Simulation summary

With r2SCAN, we obtain for chalcopyrite AlCuSe2 ((100) biaxial strain, ε = -1%) a strain energy Es of 1.227 meV per atom and a mean in-plane normal stress in the tension-positive convention of -0.914 GPa.
Calculations on Rb2Cu2SSe in Amm2 with r2SCAN yield a formation energy per atom of -0.86 eV/atom.
With LDA, we obtain for ZnBeCd2S3Se in Pm, no. 6 (remark: doubtful: it includes the strain energy of another functional's geometry) a formation energy per atom of -0.73 eV/atom.
With LDA, we obtain for ZnWO4 in I41/a a volume of 10.2 Å3/atom. When ZnWO4 (P2/c) is measured, the volume is 11.03 Å³/atom (diffraction).